cubic ordered Al0.75In0.25As in No. 215, at 3 GPa
functional: r²SCAN
lattice constant a: 5.706 Å
density: 4.430 g/cm³
mean distance to the nearest neighbour: 2.455 Å
shortest distance from Al to its first shell of neighbours: 2.437 Å
longest distance from Al to its first shell of neighbours: 2.437 Å
change in volume: -3.805 %

monoclinic ordered Sr2Cd0.5Hg0.5As2 in No. 8
functional: SG4
remark: doubtful: the gap is so narrow that the bands may be inverted
electron effective mass: 0.06 m_e

A15 PtV3 in No. 223, uniaxial [110] strain of -0.75%
functional: HISS
volume: 13 Å³/atom
observed: unstrained PtV3 (Pm-3n): volume = 13.95 Å³/atom (diffraction)

tetragonal zirconium copper germanide ZrCu2Ge2 in No. 139
functional: MACE-MPA-0 (machine-learned potential)
volume: 16 Å³/atom

monoclinic ordered Cd0.25Hg0.25Zn0.5S in No. 8
functional: r²SCAN
formation energy: -0.7 eV/atom

tetragonal B3N2P in No. 119, uniaxial [100] strain of +1.5%
functional: PET-OMat-S (machine-learned potential)
lowest optical phonon at the zone centre (negative if imaginary): 313.1 cm⁻¹
mean lattice thermal conductivity at 300 K: 129.8 W/(m K)
lattice thermal conductivity across the c axis at 300 K: 149.2 W/(m K)
lattice thermal conductivity along the c axis at 300 K: 91.04 W/(m K)
mean lattice thermal conductivity at 300 K with a single isotope of each element: 141.1 W/(m K)

cubic intermetallic ZrNi4Sn in No. 216
functional: BEEF-vdW
formation energy: -0.4 eV/atom

rhombohedral intermetallic Ti2W3 in No. 166
functional: LDA
density of states within about 0.2 eV of the Fermi level: 1.110 states/eV per atom

Al2GeSe in I-42d, +2% biaxial strain in the (001) plane
functional: EV93
computed smallest direct gap: 1.637 eV

trigonal lutetium scandium indium nitride LuSc3In2N6 in No. 156
functional: SOGGA
volume: 12 Å³/atom

B20 NiSi in No. 198
functional: r2SCAN+rVV10
density of states within about 0.2 eV of the Fermi level: 0.311 states/eV per atom

tetragonal intermetallic Mg2NiCu in No. 123
functional: HSEsol
density of states within about 0.2 eV of the Fermi level: 0.353 states/eV per atom
mean Fermi velocity: 8.158 10⁵ m/s

monoclinic Rb2GeSeTe in No. 11
functional: PET-OMat-S (machine-learned potential)
volume: 42 Å³/atom

tetragonal intermetallic HfTiNbSn in No. 99
functional: HSE06
computed band gap: 0.0 eV

tetragonal BSi2P in No. 122, at 2 GPa
functional: HSE06
lattice constant a: 4.933 Å
lattice constant c: 9.797 Å
density: 2.730 g/cm³
mean distance to the nearest neighbour: 2.070 Å
shortest distance from B to its first shell of neighbours: 2.000 Å
longest distance from B to its first shell of neighbours: 2.000 Å

YBiO2I2 in P4mm, +1% biaxial strain in the (001) plane
functional: evGW@r2SCAN
computed smallest direct gap: 3.853 eV

AlB2-type TiB2 in No. 191
functional: HSE06
volume: 8 Å³/atom
observed: volume = 8.55 Å³/atom (diffraction)

orthorhombic intermetallic WRu2Cu in No. 47
functional: HSE06
bulk modulus: 282 GPa

tetragonal intermetallic CuIn2 in No. 123
functional: HSE06
remark: without LO-TO splitting
highest zone-center phonon: 173 cm-1

tetragonal intermetallic LaAg2Al2 in No. 139, ε_biax = +0.75% in the (110) plane
functional: SCAN+rVV10
volume: 21 Å³/atom

orthorhombic manganese zinc gallium germanide Mn4Zn3GaGe4 in No. 38
functional: r²SCAN
density of states within about 0.4 eV of the Fermi level: 0.445 states/eV per atom
spin polarisation near the Fermi level: -8.33 %
highest zone-centre vibration of the computed cell: 282.1 cm⁻¹
largest spin moment on one atom: 2.752 μB
energy of mixing from MnGaGe and MnZnGe in the I4/mmm structure: 2.203 meV/atom

cubic intermetallic MnPd2Pb in No. 225, ε_biax = -1.2% in the (001) plane
functional: LAK
density of states within about 0.2 eV of the Fermi level: 0.421 states/eV per atom
mean Fermi velocity: 7.282 10⁵ m/s
spin polarisation near the Fermi level: -8.01 %
largest spin moment on one atom: 4.320 μB
energy relative to the unstrained cell: -0.464 meV/atom
mean in-plane stress, positive in tension: -0.163 GPa

monoclinic ordered Mg0.4Cd0.6S in No. 8
functional: PBEsol
formation energy: -1.0 eV/atom

orthorhombic sodium tin bromide NaSnBr3 in No. 36
functional: LDA
remark: doubtful: it includes the strain energy of another functional's geometry
formation energy: -1.3 eV/atom